1. Bi₂TaSbO₈ [#47]: MACE-MPA-0 (machine-learned potential) cell volume per atom 15 Å3/atom
2. SiCO₄ [#20], at p = 5 GPa: GGA-PBE average electron effective mass 0.57 m_0
3. ordered Sb₂Te₀.₅Se₀.₅ [#164], +2.25% axial strain along [0001] at fixed cross-section: GGA-PBEsol (remark: doubtful) electronic DOS in a window of about ±0.4 eV centered on the Fermi energy 0.443 states/eV per atom, strain energy per atom 2.456 meV per atom
4. wurtzite GaN [#186], uniaxially strained by +2% along [1-100]: GW (G0W0@PBE) calculated smallest valence-to-conduction band gap at the same k-point 2.386 eV [measured: unstrained GaN (hexagonal, P63mc): band gap 3.4 eV]
5. Ga₃NAs₂ [#156], uniaxially strained by +1% along [0001]: PBE+D4 electronic DOS in a window of about ±0.2 eV centered on the Fermi energy 0.108 states/eV per atom
6. WSeTe, 2D sheet: HSE06 (remark: doubtful) IP 4.9 eV
7. 4H-SiC, P63mc symmetry prior to optimization: r²SCAN formation energy -0.4 eV per atom [measured: formation enthalpy -66.6 kJ/mol, or -0.345 eV/atom (4H)]
8. intermetallic LaHg₂ [#191], -1% biaxial strain parallel to (0001): GGA-PBE cell volume per atom 27 Å3/atom [measured: unstrained LaHg2 (P6/mmm): volume 25.83 Å³/atom (diffraction)]
9. CrTi₆C₄Al [#187], +1% biaxial strain parallel to (0001): GGA-PBE a-axis length 3.089 angstrom, unit-cell edge length c 18.44 angstrom, calculated density 4.514 g/cm3, average nearest-neighbor distance 2.236 angstrom, shortest bond length from Cr to its first coordination sphere 2.808 angstrom, maximum first-shell bond length around chromium 3.089 angstrom
10. intermetallic TiCo [#221], -1.5% biaxial strain parallel to (001): r²SCAN total magnetic moment per atom 0.4 μ_B/atom
11. ScSbO₃ [#148]: GW (G0W0@PBE) calculated smallest valence-to-conduction band gap at the same k-point 4.262 eV
12. niobium arsenide NbAs [#109]: MS2 cell volume per atom 17 Å3/atom [measured: volume 17.39 Å³/atom (diffraction)]
13. wurtzite GaAs: LDA cell volume per atom 22 Å3/atom [measured: GaAs (F-43m): volume 22.59 Å³/atom (diffraction)]
14. zinc-blende CdS [F-43m]: r²SCAN cell volume per atom 26 Å3/atom [measured: volume 24.81 Å³/atom (diffraction)]
15. ordered Zn₂Ge₀.₅Si₀.₅O₄ [#82], uniaxially strained by +3% along [100]: MACE-MPA-0+D3(BJ) (machine-learned potential) cell volume per atom 12 Å3/atom
16. 1T-SnSSe: PBEsol+D3(BJ) average electron effective mass 0.26 m_0
17. hafnium niobium molybdenum nitride HfNb₂Mo₃N₆ [#187], P-6m2 site ordering, fraction of unlike pairs = 17%: PET-OMAD-S (machine-learned potential) formation energy -0.9 eV per atom
18. barium calcium tungsten oxide Ba₂CaWO₆ [#87], -3% biaxial strain parallel to (110): PET-OMAD-S (machine-learned potential) cell volume per atom 14 Å3/atom [measured: unstrained Ba2CaWO6 (I4/m): volume 14.81 Å³/atom (diffraction)]
19. MgSn₂TeO₆ [#225]: GGA-PBEsol lowest zone-centre optic mode frequency (negative when imaginary) -149.8 1/cm, average electronic part of the relative permittivity 6.521, zero-frequency electronic refractive index (directional average) 2.554, Δn (ne − no) 0.000
20. ordered Ca₀.₅Sr₀.₅ZrO₃ [#123]: revTPSS (remark: doubtful: it includes the strain energy of another functional's geometry) formation energy -3.2 eV per atom
21. intermetallic Rh₂Co₄Ni [#44], -2.4% biaxial strain parallel to (100): GGA-PBE cell volume per atom 12 Å3/atom
22. ordered Al₀.₅In₀.₅GaO₃ [#146]: GGA-PBE formation energy -2.0 eV per atom
23. intermetallic Ta₂CuNiAl₈ [#123]: GGA-PBEsol electronic DOS in a window of about ±0.4 eV centered on the Fermi energy 0.490 states/eV per atom
24. Sc2BiAlO6 [R3], on the lattice of Sc2InAlO6: HSE06 calculated smallest valence-to-conduction band gap at the same k-point 4.167 eV